Simulation summary

crystal & space group & functional & result & measured \\
\hline
HgBr$_{2}$ & Pnma & DFT-HSE06 & calculated least direct gap 3.11 eV & HgBr2 (Cmc21): band gap = 3.3 eV \\
La$_{2}$S$_{3}$ & Cmc2$_{1}$ & DFT-HSE06 & calculated least direct gap 1.99 eV & La2S3 (γ, Th3P4-defect structure, I-43d): optical gap = 2.8 eV \\
Ba2CuWO6 & I4/mmm & DFT-r2SCAN & calculated least direct gap 1.43 eV & - \\
Be$_{2}$SiC$_{2}$ & P4$_{2}$/nmc & DFT-PBE & calculated least direct gap 1.04 eV & - \\
Rb2Ag2SiS4 & Fddd & DFT-HSE06 & calculated least direct gap 3.51 eV & - \\
BaSO$_{3}$ & P2$_{1}$/m & DFT-PBE & calculated least direct gap 4.42 eV & - \\
KAlTiO4 & P31c & DFT-HSE06 & calculated least direct gap 6.02 eV & - \\
ilmenite NiTiO3 & R-3 & DFT-HSE06 & calculated least direct gap 4.23 eV & - \\
HfGaS$_{3}$ & P3m1 & DFT-HSE06 & calculated least direct gap 2.35 eV & - \\
InThF7 & Pmmm & DFT-HSE06 & calculated least direct gap 7.42 eV; density 5.16 g/cm³; energy above competing phases 37 meV/atom & - \\
Mg(OH)2·H2O & C2 & DFT-HSE06 & calculated least direct gap 5.28 eV & - \\
Mg$_{5}$CaTe$_{2}$O$_{12}$ & P1 & DFT-HSE06 & calculated least direct gap 5.12 eV & - \\
SnTl$_{2}$As$_{2}$O$_{6}$ & P$\bar{3}$m1 & DFT-HSE06 & calculated least direct gap 3.44 eV & - \\
VK$_{2}$AsO$_{5}$ & Pm & DFT-HSE06 & calculated least direct gap 2.13 eV & - \\
WNaCsS$_{4}$ & I$\bar{4}$ & DFT-HSE06 & calculated least direct gap 2.90 eV & - \\
NaMgBO3 & C2/c & DFT-HSE06 & calculated least direct gap 5.54 eV; density 2.94 g/cm³; energy above competing phases 3 meV/atom & - \\